Simulation summary

- tetragonal WSe₃ (space group P4̄2₁m, #113), (001) in-plane biaxial strain of +1.6%: DFT (LDA) (remark: doubtful: the gap is so narrow that the bands may be crossed or inverted) calculated E_g 0.11 eV
- Ga2PAs (space group Cm), -3% biaxial strain in the (100) plane, other dimensions held: GW (G0W0@PBE) calculated E_g 1.50 eV; vs expt.: unstrained GaP0.5As0.5 (alloy, F-43m): band gap = 2.05 eV
- AuInCl4 (space group C2/m): PBE+D3 calculated E_g 0.75 eV
- alpha-Li₃Sb: HSE06@PBE calculated E_g 0.95 eV; vs expt.: band gap = 1.0 eV (hexagonal, n-type photocathode)
- rocksalt YSe, at 1 GPa: vdW-DF-cx calculated E_g 0.00 eV; vs expt.: YSe (Fm-3m) at ambient pressure: band gap = 0 eV (a metal, no gap)
- SiO2 (space group P213), +2.4% uniaxial strain along [110]: revTPSS calculated E_g 5.94 eV; vs expt.: unstrained SiO2 (phase not stated): band gap = 9.0 eV (indirect)
- delta-GaSe (space group P6₃mc, #186), (0001) in-plane biaxial strain of +1.2%: vdW-DF-cx calculated E_g 0.49 eV; vs expt.: GaSe (P63mc): band gap = 2.3 eV (film, 3 layers, 77 K, scanning tunnelling spectroscopy)
- ZrSi2O6 (space group C222), at 3 GPa: DFT (r2SCAN) calculated E_g 5.63 eV